{"compound": "WMg2SrN4", "space_group": "Pmn21", "system": "neutral magnesium vacancy, supercell of 32 atoms", "method": "DFT (PBEsol)", "calculated largest gap near EF [eV]": 2.708, "calculated E_LUMO − E_HOMO [eV]": 0.000}
{"compound": "Ge3SiC4", "space_group": "P-6m2", "system": "neutral native germanium interstitial, supercell of 32 atoms", "method": "HSE06+D3(BJ)", "remark": "doubtful: the moment doesn't fit the electron count, so bands are partly filled on this k-mesh", "calculated largest gap near EF [eV]": 0.365, "calculated E_LUMO − E_HOMO [eV]": 0.000, "total magnetic moment per cell [μ_B]": 1, "maximum site-projected spin moment [μ_B]": 0.259}
{"compound": "AgRb2Br3", "space_group": "Pnma", "method": "hybrid DFT (HSE06)", "calculated largest gap near EF [eV]": 3.970, "calculated E_LUMO − E_HOMO [eV]": 3.970}
{"compound": "AlGa2Sb3", "space_group": "P31m", "system": "bismuth incorporated on the antimony sublattice (next to 4 Ga), 1-in-18 replacement", "method": "hybrid DFT (HSE06)", "calculated largest gap near EF [eV]": 0.654, "calculated E_LUMO − E_HOMO [eV]": 0.654}
{"compound": "HgKC2N2I", "space_group": "Cmcm", "method": "DFT-LDA", "calculated largest gap near EF [eV]": 2.432, "calculated E_LUMO − E_HOMO [eV]": 2.432}
{"compound": "wurtzite MgSe", "system": "iridium incorporated on the magnesium sublattice, 1-in-36 replacement", "method": "r²SCAN+D3(BJ)", "calculated largest gap near EF [eV]": 1.341, "calculated E_LUMO − E_HOMO [eV]": 1.341, "expt.": "undoped MgSe (zincblende, F-43m): band gap = 4.0 eV"}
{"compound": "ZnBeTe2", "space_group": "Pmc21", "system": "neutral tellurium vacancy (site 1 of 2), supercell of 32 atoms", "method": "hybrid DFT (HSE06)", "calculated largest gap near EF [eV]": 2.301, "calculated E_LUMO − E_HOMO [eV]": 2.301}
{"compound": "Hf2CuLaN4", "space_group": "Cmcm", "system": "yttrium incorporated on the lanthanum sublattice, 1-in-6 replacement", "method": "r²SCAN50", "calculated largest gap near EF [eV]": 3.269, "calculated E_LUMO − E_HOMO [eV]": 3.269}
{"compound": "Y2I3", "space_group": "C2/m", "system": "titanium incorporated on the yttrium sublattice (9-fold site), 1-in-12 replacement", "method": "HISS", "calculated largest gap near EF [eV]": 0.841, "calculated E_LUMO − E_HOMO [eV]": 0.841, "total magnetic moment per cell [μ_B]": 1, "maximum site-projected spin moment [μ_B]": 1.833}
{"compound": "Zn3Hg2S3Se2", "space_group": "R3m", "system": "neutral zinc vacancy (site 1 of 3), supercell of 40 atoms", "method": "r²SCAN+D3(BJ)", "calculated largest gap near EF [eV]": 0.711, "calculated E_LUMO − E_HOMO [eV]": 0.000}
{"compound": "BaNa4As2", "space_group": "R-3m", "system": "neutral arsenic vacancy, supercell of 28 atoms", "method": "DFT (r2SCAN)", "calculated largest gap near EF [eV]": 0.410, "calculated E_LUMO − E_HOMO [eV]": 0.000}
{"compound": "LaLiC2N4", "space_group": "P21/m", "method": "hybrid DFT (HSE06)", "calculated largest gap near EF [eV]": 4.306, "calculated E_LUMO − E_HOMO [eV]": 4.306}
{"compound": "ZnY6GeN8", "space_group": "P-42m", "system": "neutral native yttrium interstitial, supercell of 32 atoms", "method": "hybrid DFT (HSE06)", "remark": "doubtful: the moment doesn't fit the electron count, so bands are partly filled on this k-mesh", "calculated largest gap near EF [eV]": 1.234, "calculated E_LUMO − E_HOMO [eV]": 0.000, "total magnetic moment per cell [μ_B]": 2.75, "maximum site-projected spin moment [μ_B]": 0.108}
{"compound": "BaSrGa4O8", "space_group": "Imm2", "system": "neutral Ga vacancy, 28-atom cell", "method": "hybrid DFT (HSE06)", "calculated largest gap near EF [eV]": 2.448, "calculated E_LUMO − E_HOMO [eV]": 1.201, "total magnetic moment per cell [μ_B]": 3, "maximum site-projected spin moment [μ_B]": 0.762}
{"compound": "K2RbSbBr6", "space_group": "R3", "system": "neutral rubidium vacancy, supercell of 40 atoms", "method": "DFT (PBEsol)", "calculated largest gap near EF [eV]": 2.962, "calculated E_LUMO − E_HOMO [eV]": 0.000}
{"compound": "MnSr2Te2F2", "space_group": "P-4m2", "method": "HSEsol", "calculated largest gap near EF [eV]": 2.519, "calculated E_LUMO − E_HOMO [eV]": 2.519, "maximum site-projected spin moment [μ_B]": 4.521}
{"compound": "hexagonal LaH3O3", "space_group": "P63/m", "system": "neutral H interstitial, 28-atom cell", "method": "r²SCANh", "calculated largest gap near EF [eV]": 3.670, "calculated E_LUMO − E_HOMO [eV]": 1.050, "total magnetic moment per cell [μ_B]": 1, "maximum site-projected spin moment [μ_B]": 0.031}
{"compound": "SrZrTeO6", "space_group": "P312", "method": "TASK", "calculated largest gap near EF [eV]": 4.255, "calculated E_LUMO − E_HOMO [eV]": 4.255}
{"compound": "Sc2Se3", "system": "2D sheet", "method": "HISS", "calculated largest gap near EF [eV]": 2.809, "calculated E_LUMO − E_HOMO [eV]": 2.809}
{"compound": "TlNaFr2Cl6", "space_group": "Fm-3m", "method": "HSEsol", "calculated largest gap near EF [eV]": 3.119, "calculated E_LUMO − E_HOMO [eV]": 3.119}
{"compound": "perovskite GaYO3", "method": "hybrid DFT (HSE06)", "calculated largest gap near EF [eV]": 5.831, "calculated E_LUMO − E_HOMO [eV]": 5.831}
{"compound": "ReW2NbSe8", "space_group": "Imm2", "method": "r²SCAN+rVV10", "calculated largest gap near EF [eV]": 0.816, "calculated E_LUMO − E_HOMO [eV]": 0.816}
{"compound": "MgCd2Zn2O5", "space_group": "Cm", "system": "neutral Cd-on-Zn antisite, 30-atom cell", "method": "hybrid DFT (HSE06)", "calculated largest gap near EF [eV]": 1.881, "calculated E_LUMO − E_HOMO [eV]": 1.881}
{"compound": "MoWSeTe3", "system": "bismuth incorporated on the tellurium sublattice (site 1 of 3) in a sheet, 1-in-18 replacement", "method": "hybrid DFT (HSE06)", "remark": "doubtful: the k-mesh, or the interpolation on it, may be too coarse", "calculated largest gap near EF [eV]": 1.361}
{"compound": "Sn5Mg3O8", "space_group": "P4mm", "method": "hybrid DFT (HSE06)", "calculated largest gap near EF [eV]": 1.736, "calculated E_LUMO − E_HOMO [eV]": 1.736}
{"compound": "Ba3V2O8", "space_group": "R-3m", "method": "vdW-DF-C09", "calculated largest gap near EF [eV]": 3.777, "calculated E_LUMO − E_HOMO [eV]": 3.777, "expt.": "band gap = 3.8 eV (powder, diffuse reflectance)"}
{"compound": "stannite CdCu2SiTe4", "space_group": "I-42m", "system": "zinc incorporated on the cadmium sublattice, 1-in-4 replacement", "method": "DFT (PBEsol)", "calculated largest gap near EF [eV]": 0.287, "calculated E_LUMO − E_HOMO [eV]": 0.287}
{"compound": "Al4PAsSb2", "space_group": "Pmm2", "method": "DFT (PBEsol)", "calculated largest gap near EF [eV]": 0.561, "calculated E_LUMO − E_HOMO [eV]": 0.561}
{"compound": "CdMgI4", "space_group": "R-3m", "system": "aluminum incorporated on the cadmium sublattice, 1-in-4 replacement", "method": "HSE06+D3(BJ)", "calculated largest gap near EF [eV]": 1.928}
{"compound": "MgO8Cl2", "space_group": "P21/c", "system": "fluorine incorporated on the oxygen sublattice (site 4 of 4), 1-in-32 replacement", "method": "DD-PBE0", "remark": "doubtful", "calculated largest gap near EF [eV]": 5.327}
{"compound": "NH4At", "space_group": "P-43m", "method": "hybrid DFT (HSE06)", "calculated largest gap near EF [eV]": 3.236, "calculated E_LUMO − E_HOMO [eV]": 3.236}
{"compound": "BiKS2", "space_group": "P-3m1", "method": "DD-RSH-CAM", "calculated largest gap near EF [eV]": 2.113, "calculated E_LUMO − E_HOMO [eV]": 2.113, "expt.": "BiKS2 (R-3m): band gap = 1.55 eV (powder, diffuse reflectance)"}